Calculated properties

crystal; symmetry; case; method; volume [Å³/atom]; experimental value
defect chalcopyrite ZnGa2Se4; I-4; +3% biaxial strain in the (001) plane; DFT (LDA); 23.4; -
SiGe; Pmna; -; PET-MAD-S 1.6 (machine-learned potential); 21.4; -
Fe2Na3O4; Cmcm; -; PBE+U; 14.4; -
Al2Cu3Ni3; P-4m2; -; EAM (force field); 12.7; -
CoCu2Al2; R3m; +1% biaxial strain in the (0001) plane; PET-OMat-S (machine-learned potential); 13.2; -
ReWSe4; P21/m; pressure: 4 GPa; optB88-vdW; 20.1; -
Si2GeO6; C222; pressure: 20 GPa; DFT (r2SCAN); 9.9; -
tungsten mononitride; P63mc; -; DFT (PBEsol); 11.5; WN (P-6m2): volume 10.23 Å³/atom (diffraction)
Zr2HfSe6; P-3m1; -; DFT (PBE); 23.8; -
CdCa2Sb; Amm2; -; DFT (LDA); 27.8; -
Al2InAs2P; P3m1; -; DFT (r2SCAN); 23.8; -
rhombohedral nickel subsulphide; -; biaxially strained by +3.6% in the (11-20) plane; PET-MAD-S 1.6 (machine-learned potential); 13.6; unstrained Ni3S2 (R32): volume 13.60 Å³/atom (diffraction)